Hf₂V₃Rh (R3̄m) by OFR2 (remark: doubtful: it includes the strain energy of another functional's geometry) -> E_f -0.36 eV atom⁻¹
Li₈SnPbO₈ (Amm2) by hybrid DFT (HSE06) -> computed minimum direct band gap 3.579 eV, hole eff. mass (directional harmonic avg.) 1.593 m₀
alpha-AgGaO2 (R-3m) by hybrid DFT (HSE06) -> computed band gap Eg 2.03 eV [experiment: optical gap 2.4 eV (powder, optical onset)]
Ta₈W (I4/mmm), +3.6% [100]/[001] shear strain by EAM (force field) -> strain energy per atom 6.451 meV per atom, shearing stress (τ) 3.242 GPa
Co₃CuAl₂ (P3m1), P = 3 GPa by DFT-PBEsol -> V/N 11.5 Å^3/atom
C6H4ClN3 (P-1) by B3PW91 -> computed minimum direct band gap 4.145 eV
D022 Ni₃Al by DFT-PBEsol -> compression modulus 201 GPa [experiment: Ni3Al (Pm-3m): bulk modulus 179 GPa (from single-crystal elastic moduli)]
MoMnNi₂ (I4/mmm) by DFT-PBEsol -> stiffness matrix element C12 203.2 GPa, stiffness matrix element C13 195.5 GPa, stiffness matrix element C33 356.7 GPa, stiffness matrix element C44 157.9 GPa, largest atomic spin magnetic moment 1.956 μ_B, isotropic Poisson ratio (VRH) 0.305